DFT results

PBEsol run on Ti2Sr2Sb2OF2 (No. 139) finished: ΔH_f = -2.30 eV/atom
SevenNet-0 (machine-learned potential) run on NbBiCa2O6 (No. 12), -1% [010] uniaxial strain finished: elastic strain energy = 0.626 meV atom⁻¹, uniaxial tensile stress (negative in compression) = -1.388 GPa
HSE12 run on Zr3TeS5 (No. 157) finished: computed band gap E_g = 1.57 eV
r2SCAN run on moganite (SiO2) (C2/c), +3% uniaxial strain along [100], other dimensions held finished: elastic strain energy = 2.235 meV atom⁻¹, uniaxial tensile stress (negative in compression) = 2.328 GPa
r2SCAN run on ZnSe (I-43m) finished: atomic volume = 28.9 Å³/atom; vs observed: ZnSe (F-43m): volume = 22.55 Å³/atom (diffraction)
r2SCAN run on Ga2RuHf6 (No. 189), under 8 GPa finished: lattice parameter a = 7.683 Å, c = 3.244 Å, crystallographic density D_x = 13.13 g/cm^3, average nearest-neighbor distance ⟨d_NN⟩ = 2.740 Å, mean Ru-site bond distance (CN = 6) = 2.597 Å
PET-OMat-S (machine-learned potential) run on AlFe6Ge (No. 123) finished: G_VRH = 59.10 GPa, polycrystalline Young's modulus (Hill) = 155.1 GPa, elastic stiffness c11 = 166.5 GPa, elastic stiffness c12 = 124.3 GPa, elastic stiffness c13 = 121.7 GPa, elastic stiffness c33 = 170.7 GPa
TASK run on neon (No. 229) (remark: doubtful) finished: m_h* (harmonic average over directions) = 7.054 m₀
M11-L run on IrB (Cmcm), +1.5% biaxial strain in the (010) plane finished: computed band gap E_g = 0.00 eV
HSE06 run on Y3La5Sb8 (No. 166) finished: atomic volume = 32.8 Å³/atom
r2SCAN run on AlIr6Ti5 (No. 71) finished: crystallographic density D_x = 13.43 g/cm^3, average nearest-neighbor distance ⟨d_NN⟩ = 2.637 Å, lattice parameter a = 4.161 Å, length of lattice vector b = 6.830 Å, c = 12.35 Å, avg. 1NN shell distance (Ir site) = 2.821 Å
MACE-MPA-0 (machine-learned potential) run on SrO2 (I4/mmm), +2% uniaxial strain along [100] finished: elastic strain energy = 2.424 meV atom⁻¹, uniaxial tensile stress (negative in compression) = 2.683 GPa
HSE06 run on Pt3Fe4Mn (No. 6), (001) in-plane biaxial strain of +2% finished: net spin moment = 0.00 Bohr magnetons per atom
PET-OMat-S (machine-learned potential) run on Fe3Ce2LaGe9 (No. 42), (001) in-plane biaxial strain of +1% finished: elastic strain energy = 2.145 meV atom⁻¹, mean biaxial stress (tension positive) = 1.783 GPa
HSE06+D3 run on tin(IV) fluoride (No. 15) finished: computed band gap E_g = 4.85 eV
r2SCAN run on Pd6YSb (No. 123), -2.4% [001] uniaxial strain finished: lattice parameter a = 5.766 Å, c = 3.999 Å, crystallographic density D_x = 10.61 g/cm^3, average nearest-neighbor distance ⟨d_NN⟩ = 2.845 Å, shortest Y–neighbor distance in the first coordination shell = 2.876 Å, distance from yttrium to the furthest atom in its first coordination sphere = 2.883 Å
HSE06@PBE run on Ge2N2O (No. 44), (100) in-plane biaxial strain of +1% finished: computed direct band gap = 4.347 eV
HSE03 run on spinel magnesium indium selenide (remark: doubtful: it includes the strain energy of another functional's geometry) finished: energy relative to the R-3m phase = 36.07 meV atom⁻¹
PBEsol run on La5As4P (No. 139) finished: DOS near E_F (about ±0.2 eV) = 0.108 states/eV per atom
PBEsol run on Ti3PtSi4 (Pm), +1.5% uniaxial strain along [001] finished: DOS near E_F (about ±0.2 eV) = 0.631 states/eV per atom, elastic strain energy = 0.807 meV atom⁻¹, uniaxial tensile stress (negative in compression) = 1.319 GPa
r2SCAN+SOC run on Ti6IrBi (Pm-3), at 1.5 GPa finished: atomic volume = 16.7 Å³/atom
PBEsol run on InRuTaSc (No. 99) finished: ΔH_f = -0.33 eV/atom
PBEsol run on ZnSiO3 (R32), -0.5% biaxial strain in the (0001) plane finished: lattice strain perpendicular to the (0001) planes = 0.279 %
r2SCAN+D3(BJ) run on C2F6Hg2O6S2 (No. 2) finished: atomic volume = 14.5 Å³/atom; vs observed: volume = 15.53 Å³/atom (diffraction)